Computed values

HSE06 run on ordered Mg0.25Zn0.75S (space group P-43m, cubic) finished: calculated bandgap energy = 3.46 eV; vs measured: Mg0.25Zn0.75S (alloy, P63mc): band gap 3.95 eV (film, 300 K, optical transmission)
HSE06@PBE run on wurtzite AlSb (space group P63mc), (11-20) surface, 8.7 Å film finished: calculated bandgap energy = 1.86 eV; vs measured: bulk AlSb (phase not stated): band gap 1.6 eV (indirect, conduction minimum near X)
HSE06 run on LiSbTe2 (space group R-3m) finished: calculated bandgap energy = 1.01 eV
HSEsol run on CuLaO2, (11-20)-oriented film, about 8 Å thick, with In for the outermost La finished: calculated bandgap energy = 2.71 eV
HSE06@PBE run on YAlO3 (space group R-3c), (11-20) surface, 8.0 Å film finished: calculated bandgap energy = 5.49 eV
HSE06 run on Hf2ZrTiCl16 (space group P1) finished: calculated bandgap energy = 3.79 eV
r2SCAN+D3(BJ) run on (11-20)-oriented ordered NaLiTe0.5Se0.5 surface (space group R3m, rhombohedral), 7.1 Å film finished: calculated bandgap energy = 2.76 eV
HSE03 run on Pb3STe2 (space group P-3m1), (10-10) surface, 15.6 Å film finished: calculated bandgap energy = 0.86 eV
HSE06 run on antiperovskite OPbSr3 finished: calculated bandgap energy = 0.17 eV
r2SCAN run on ordered PtGe0.5Si0.5 (space group Pmc21, orthorhombic) finished: calculated bandgap energy = 0.00 eV
LAK run on ordered Ga0.5Al0.5N (space group P3m1, trigonal) finished: calculated bandgap energy = 3.60 eV
AM05 run on ordered Hf0.25Zr0.75O2 (space group P1, triclinic) finished: calculated bandgap energy = 3.72 eV
HSE06@PBE run on (001)-oriented BaN2Si surface (space group Cmce, orthorhombic), 3.8 Å film finished: calculated bandgap energy = 2.31 eV; vs measured: bulk BaN2Si (Cmce): band gap 4.1 eV (powder, diffuse reflectance)
PBEsol run on skippenite (Bi2Se2Te) (space group R-3m, rhombohedral), 2D slab, 1 layer finished: calculated bandgap energy = 1.13 eV; vs measured: bulk Bi2Se2Te (alloy, R-3m): band gap 0.25 eV (ARPES at 10-80 K)
PBE run on IrRh2Sn (space group I4/mmm) finished: calculated bandgap energy = 0.00 eV
PBEsol run on ordered Al0.25In0.75 (space group I4/mmm, tetragonal) finished: calculated bandgap energy = 0.00 eV
r2SCAN run on Al4BSb3As2 (space group Cm) finished: calculated bandgap energy = 0.87 eV
optB88-vdW run on HfSe4W (space group Cm, monoclinic) finished: calculated bandgap energy = 0.00 eV
HSE06@PBE run on CsYHgSe3 (space group Cmcm), (110) surface, 4.1 Å film finished: calculated bandgap energy = 2.80 eV; vs measured: bulk CsYHgSe3 (Cmcm): band gap 2.54 eV (single crystal, (001) face, single-crystal optical absorption)
HSE06 run on Ge2Bi2Te5 (space group Cm) finished: calculated bandgap energy = 0.43 eV
r2SCAN run on (11-20)-oriented ordered Ta0.5Nb0.5P surface (space group P-6m2, hexagonal), 5.0 Å film finished: calculated bandgap energy = 0.00 eV
HSE06@PBE run on (100)-oriented Li3PS4 surface (space group I-42m, tetragonal), 8.4 Å film finished: calculated bandgap energy = 3.03 eV
HSE06 run on (100)-oriented Al3PSb2 surface (space group I-4m2, tetragonal), 4.2 Å film finished: calculated bandgap energy = 1.91 eV
r2SCAN+SOC run on cuprostibite (Cu2Sb), (001)-oriented surface, 12.3 Å film finished: calculated bandgap energy = 0.00 eV; vs measured: bulk Cu2Sb (P4/nmm): band gap 0 eV (a metal, no gap)
GLLB-SC run on ordered Sn0.5Ge0.5O2 (space group Cmmm, orthorhombic) finished: calculated bandgap energy = 2.42 eV
HSE06@PBE run on Cd3ZnSe4 (space group Cm), (010) surface, 4.2 Å film finished: calculated bandgap energy = 3.12 eV
PBEsol run on PdPtSe2S2 (space group P-1) finished: calculated bandgap energy = 0.00 eV
HSE06@PBE run on r-BN (space group R3m) finished: calculated bandgap energy = 5.42 eV; vs measured: optical gap 5.95 eV (3-layer polytype, 8 K, micro-photoluminescence)
PBEsol run on InO7ScSi2 (space group C2, monoclinic) finished: calculated bandgap energy = 3.59 eV
PBE+D3 run on AlLuO3 (space group R32, rhombohedral) finished: calculated bandgap energy = 4.18 eV
PBEsol run on (100)-oriented HfNNbO3 surface (space group P21, monoclinic), 14.9 Å film finished: calculated bandgap energy = 2.54 eV
r2SCAN run on fluorite-type Al2Cu (space group Fm-3m), (111) surface, 16.5 Å film finished: calculated bandgap energy = 0.00 eV; vs measured: bulk Al2Cu (Al2Cu type, I4/mcm): band gap 0 eV (a metal, no gap)